Simulation summary

compound  space group  case  functional  result  lab value
rock-salt HfN  Fm-3m  -  DFT (PBEsol)  density of electronic states g(E) within roughly 0.2 eV on either side of the Fermi level 0.298 states/eV per atom; ⟨vF⟩ 11.04 10⁵ m/s; Voigt–Reuss–Hill shear modulus 167.7 GPa; polycrystalline Young's modulus (Hill) 422.2 GPa; elastic stiffness c11 646.7 GPa; elastic stiffness c12 114.7 GPa  shear modulus 202 GPa (cubic), Young's modulus 530 GPa (fcc), C11 679 GPa (295 K, neutron scattering), C12 119 GPa (rock salt)
LuNi5  P6/mmm  +2.4% biaxial strain in the (11-20) plane, other dimensions held  revPBE  density of electronic states g(E) within roughly 0.2 eV on either side of the Fermi level 1.014 states/eV per atom; spin polarisation in the vicinity of the Fermi level -30.76 %; maximum site-projected spin moment 0.382 μ_B  -
Sr2Fe2O5  No. 123  ISPIN = 1  DFT (PBE)  density of electronic states g(E) within roughly 0.2 eV on either side of the Fermi level 1.532 states/eV per atom; ΔE relative to the FM-initialized calculation 1064 meV per Fe atom  -
CuIn  No. 123  -  DFT (r2SCAN)  density of electronic states g(E) within roughly 0.2 eV on either side of the Fermi level 0.335 states/eV per atom  -
Zr2Nb3C2N3  No. 107  -3% equibiaxial strain in (100)  RPBE  density of electronic states g(E) within roughly 0.2 eV on either side of the Fermi level 0.400 states/eV per atom  -
Sn2VSe6  -  sheet  DFT (LDA)  density of electronic states g(E) within roughly 0.2 eV on either side of the Fermi level 0.518 states/eV per atom; spin polarisation in the vicinity of the Fermi level 52.81 %; maximum site-projected spin moment 0.921 μ_B  -
Ir2PtNiSi4  No. 6  ε_[001] = +3%, uniaxial  DFT (PBE)  density of electronic states g(E) within roughly 0.2 eV on either side of the Fermi level 0.275 states/eV per atom; strain energy per atom 7.404 meV atom⁻¹; σ (uniaxial, tension positive) 5.545 GPa  -
ordered Hf0.5Ti0.5Si  No. 65  -  DFT (PBEsol)  density of electronic states g(E) within roughly 0.2 eV on either side of the Fermi level 0.485 states/eV per atom  -
Ag2Al3  No. 164  ε_[0001] = -1.5%, uniaxial  DFT (LDA)  density of electronic states g(E) within roughly 0.2 eV on either side of the Fermi level 0.330 states/eV per atom  -
AuBiH4  No. 65  at 4 GPa  LAK  density of electronic states g(E) within roughly 0.2 eV on either side of the Fermi level 0.219 states/eV per atom  -
PdNiSi2  No. 31  ε_[001] = +3%, uniaxial  DFT (LDA)  density of electronic states g(E) within roughly 0.2 eV on either side of the Fermi level 0.276 states/eV per atom; strain energy per atom 5.564 meV atom⁻¹; σ (uniaxial, tension positive) 4.262 GPa  -
In2AlBC2  No. 187  at 2 GPa  SCAN  density of electronic states g(E) within roughly 0.2 eV on either side of the Fermi level 0.281 states/eV per atom  -
WNbS3Se  No. 156  -  PBE+D3(BJ)  density of electronic states g(E) within roughly 0.2 eV on either side of the Fermi level 0.457 states/eV per atom  -
NaCrN2  No. 122  -  DFT (PBEsol)  density of electronic states g(E) within roughly 0.2 eV on either side of the Fermi level 0.525 states/eV per atom; spin polarisation in the vicinity of the Fermi level 11.16 %; maximum site-projected spin moment 0.698 μ_B  -
body-centered cubic Pd  -  -  DFT (r2SCAN)  density of electronic states g(E) within roughly 0.2 eV on either side of the Fermi level 1.292 states/eV per atom; ⟨vF⟩ 4.685 10⁵ m/s  -
AgTlB4C4  No. 10  -  revTPSS  density of electronic states g(E) within roughly 0.2 eV on either side of the Fermi level 0.241 states/eV per atom  -
WTaTe4  No. 187  -  DFT (LDA)  density of electronic states g(E) within roughly 0.2 eV on either side of the Fermi level 0.539 states/eV per atom  -
Ag3In3Sn2  No. 25  at 4 GPa  DFT (LDA)  density of electronic states g(E) within roughly 0.2 eV on either side of the Fermi level 0.342 states/eV per atom  -
Mg3CuO4  No. 221  +0.5% equibiaxial strain in (001)  DFT (PBEsol)  density of electronic states g(E) within roughly 0.2 eV on either side of the Fermi level 0.172 states/eV per atom; strain energy per atom 0.340 meV atom⁻¹; avg. in-plane stress (+ = tension) 1.563 GPa  -
Ga2BSb3  No. 156  at 1.5 GPa  r2SCAN+D4  density of electronic states g(E) within roughly 0.2 eV on either side of the Fermi level 0.027 states/eV per atom  -
HfTaS3Se  No. 156  ε_[1-100] = -0.75%, uniaxial  DFT (LDA)  density of electronic states g(E) within roughly 0.2 eV on either side of the Fermi level 0.369 states/eV per atom  -
Ti2CN  No. 166  -  DFT (PBEsol)  density of electronic states g(E) within roughly 0.2 eV on either side of the Fermi level 0.335 states/eV per atom; ⟨vF⟩ 5.959 10⁵ m/s  -
Pt2Al3  P-3m1  at 15 GPa  DFT (PBE)  density of electronic states g(E) within roughly 0.2 eV on either side of the Fermi level 0.163 states/eV per atom  -
BaCoSO  No. 63  ε_[010] = +0.75%, uniaxial  DFT (PBEsol)  density of electronic states g(E) within roughly 0.2 eV on either side of the Fermi level 0.640 states/eV per atom; maximum site-projected spin moment 2.199 μ_B; strain energy per atom 0.216 meV atom⁻¹; σ (uniaxial, tension positive) 0.516 GPa  BaCoSO (Cmcm): ordered moment 2.75 μB (for Co, at 3.5 K, by neutron diffraction, on a powder)
IrAl2  No. 225  -  DFT (r2SCAN)  density of electronic states g(E) within roughly 0.2 eV on either side of the Fermi level 0.398 states/eV per atom; ⟨vF⟩ 8.897 10⁵ m/s  -
Hf4CO3  No. 47  -  DFT (PBE)  density of electronic states g(E) within roughly 0.2 eV on either side of the Fermi level 0.421 states/eV per atom  -
CaTiNP  No. 160  in the unit cell of CaHfNP  DFT (PBE)  density of electronic states g(E) within roughly 0.2 eV on either side of the Fermi level 0.217 states/eV per atom; ⟨vF⟩ 4.313 10⁵ m/s  -
LuN  Fm-3m  -  DFT (PBEsol)  density of electronic states g(E) within roughly 0.2 eV on either side of the Fermi level 0.043 states/eV per atom  -
η-AuSn4  Ccce  -0.75% biaxial strain in the (010) plane  DFT (r2SCAN)  density of electronic states g(E) within roughly 0.2 eV on either side of the Fermi level 0.401 states/eV per atom; strain energy per atom 0.887 meV atom⁻¹; avg. in-plane stress (+ = tension) -0.775 GPa  -
TiNbN2  C2/m  +1.5% uniaxial strain along [010]  WC  density of electronic states g(E) within roughly 0.2 eV on either side of the Fermi level 0.405 states/eV per atom  -
HfZrTi2N4  Pmmm  -0.8% biaxial strain in the (010) plane  DFT (PBE)  density of electronic states g(E) within roughly 0.2 eV on either side of the Fermi level 0.416 states/eV per atom; strain energy per atom 2.767 meV atom⁻¹; avg. in-plane stress (+ = tension) -5.045 GPa  -
Ti4Si3Ge  P2/m  -  optB88-vdW  density of electronic states g(E) within roughly 0.2 eV on either side of the Fermi level 0.511 states/eV per atom  -